Simulation summary

Within GGA-PBEsol, monoclinic Ge₆Si₅Sn (C2) (ε_[010] = +2%, uniaxial) is found to have a longest distance from Sn to its first shell of neighbours of 2.609 Å and a mean transverse strain of -0.548 %. Within GGA-PBE, tetragonal As₂EuPdPt (P4/nmm) (under biaxial strain of +3% in the (001) plane, other dimensions fixed) (remark: doubtful) is found to have a density of states within about 0.2 eV of the Fermi level of 1.009 states/eV per atom and a spin polarisation near the Fermi level of 52.82 %. hcp thallium was studied in LAK, where its volume equals 35.8 Å³ per atom. Measurements on it find a volume of 28.57 Å³/atom (297 K, diffraction). hexagonal tin carbide (P6₃mc) was studied in DFT-LDA, where its theoretical smallest direct gap equals 1.030 eV. Within GGA-PBEsol, monoclinic Ag₂Co₉Cu (Pm) (+4.5% shear, axes [100] and [010]) is found to have a mean distance to the nearest neighbour of 2.405 Å, a shortest distance from Cu to its first shell of neighbours of 2.425 Å and a longest distance from Cu to its first shell of neighbours of 2.814 Å. Within GGA-PBEsol, tetragonal Ag₂BaO₂ (I4₁/amd) ((110) in-plane biaxial strain of -0.5%) (remark: doubtful: the differences between the cells may be largely numerical noise or rounding) is found to have an electron effective mass of 0.94 electron masses. InAl5P6 (Pmm2) was studied in r2SCAN meta-GGA, where its lowest optical phonon at the zone centre (negative if imaginary) equals 71.37 cm⁻¹, its mean electronic relative permittivity equals 7.658 and its long-wavelength refractive index (mean over directions) equals 2.767. tetragonal FMnSbSr (P4/nmm) ((001) in-plane biaxial strain of +0.75%) was studied in r2SCAN meta-GGA, where its largest spin moment on one atom equals 4.109 μB, its energy relative to the unstrained cell equals 0.535 meV/atom and its mean in-plane stress, positive in tension equals 0.582 GPa. monoclinic O₈Ru₃Ti (P2/m) was studied in r2SCAN+D3(BJ) (remark: doubtful: it includes the strain energy of another functional's geometry), where its formation energy equals -1.68 eV per atom. monoclinic MoPtSi₄Ti₂ (Pm) (under biaxial strain of +3% in the (001) plane, other dimensions fixed) was studied in WC, where its density of states within about 0.2 eV of the Fermi level equals 0.724 states/eV per atom. Nb2Se5 (I4/mmm) was studied in MACE-MPA-0 (machine-learned potential) (remark: without LO-TO splitting), where its highest zone-center phonon equals 262 cm⁻¹. Within SevenNet-l3i5 (machine-learned potential), Ta2NbN3 (P-6) is found to have a volume of 11.7 Å³ per atom. monoclinic AlN₅Sc₂Y₂ (C2/m) was studied in r2SCAN meta-GGA, where its hole mass (harmonic mean over directions) equals 0.426 m_e. monoclinic ordered MoTe₀.₇₅S₁.₂₅ (Cm) ((100) in-plane biaxial strain of -1%) was studied in PBE+D3(BJ), where its longest distance from Mo to its first shell of neighbours equals 2.722 Å and its strain normal to the (100) plane equals 0.434 %. Within PET-OMat-S+D3(BJ) (machine-learned potential), rhombohedral Hg₅S₂Se₂Te (R3m) (remark: without LO-TO splitting) is found to have a highest zone-center phonon of 259 cm⁻¹. Within GGA-PBEsol, In3Cu5O4 (C2/m) is found to have a lattice constant a of 10.75 Å, a lattice constant b of 6.505 Å, a lattice constant c of 5.710 Å, a density of 6.366 g/cm³, a mean distance to the nearest neighbour of 1.977 Å and a β of the conventional cell of 108.4 °.